Computed values

- Al2NP [No. 160], (11-20)-oriented surface, film thickness 5.2 Å: vdW-DF calculated minimum vertical band gap 0.937 eV
- CsBiF6 [R-3], (11-20) surface, 4.0 Å film: HSE06@PBE calculated minimum vertical band gap 5.717 eV
- 3R-ZrCl2 [No. 160], 2D form, 3L: PBE+D3(BJ) calculated minimum vertical band gap 1.499 eV
- InGa2P3 [No. 186], (10-10)-oriented surface, film thickness 6.8 Å: HSE06@PBE calculated minimum vertical band gap 1.976 eV
- ZnSnO3 [No. 12], (001)-oriented surface, film thickness 7.5 Å: PBEsol calculated minimum vertical band gap 1.777 eV; vs expt.: bulk ZnSnO3 (R-3): band gap = 3.7 eV (powder, optical absorption)
- Si3As3N [P63/m], (0001) surface, 9.6 Å film: PBE+D3 calculated minimum vertical band gap 1.312 eV
- In2GaSe2S [Cm], sheet, 2 layers: HSE06@PBE calculated minimum vertical band gap 1.806 eV
- InGaAlAs3 [No. 156]: HSE06 calculated minimum vertical band gap 0.754 eV
- ordered Mg0.5Zn0.5Te [No. 160], (11-20)-oriented surface, film thickness 6.6 Å: HSE06@PBE calculated minimum vertical band gap 2.767 eV
- rock-salt ScN [Fm-3m], (001) surface, 6.8 Å film: PBEsol (remark: doubtful: the gap is so narrow that the bands may be crossed or inverted) calculated minimum vertical band gap 0.116 eV; vs expt.: bulk ScN (rock-salt, Fm-3m): smallest direct gap = 2.1 eV
- corundum-type In2O3 [No. 167]: PBE0@PBE calculated minimum vertical band gap 3.177 eV; vs expt.: In2O3 (cubic, Ia-3): band gap = 2.8 eV
- Na2Te [No. 62]: PBE0@PBE calculated minimum vertical band gap 2.984 eV
- ordered YSc0.5In0.5N2 [No. 119], (100)-oriented surface, film thickness 7.2 Å: PBE calculated minimum vertical band gap 1.063 eV
- Ca2CuO3 [Immm], (010) surface, 7.6 Å film: r2SCAN calculated minimum vertical band gap 0.827 eV
- pseudobrookite MgTi2O5: r2SCAN calculated minimum vertical band gap 3.212 eV; vs expt.: band gap = 3.6 eV (298 K)
- HgSe, (110) film, about 9 Å thick, with Te for the outermost Se: HSE06 calculated minimum vertical band gap 1.172 eV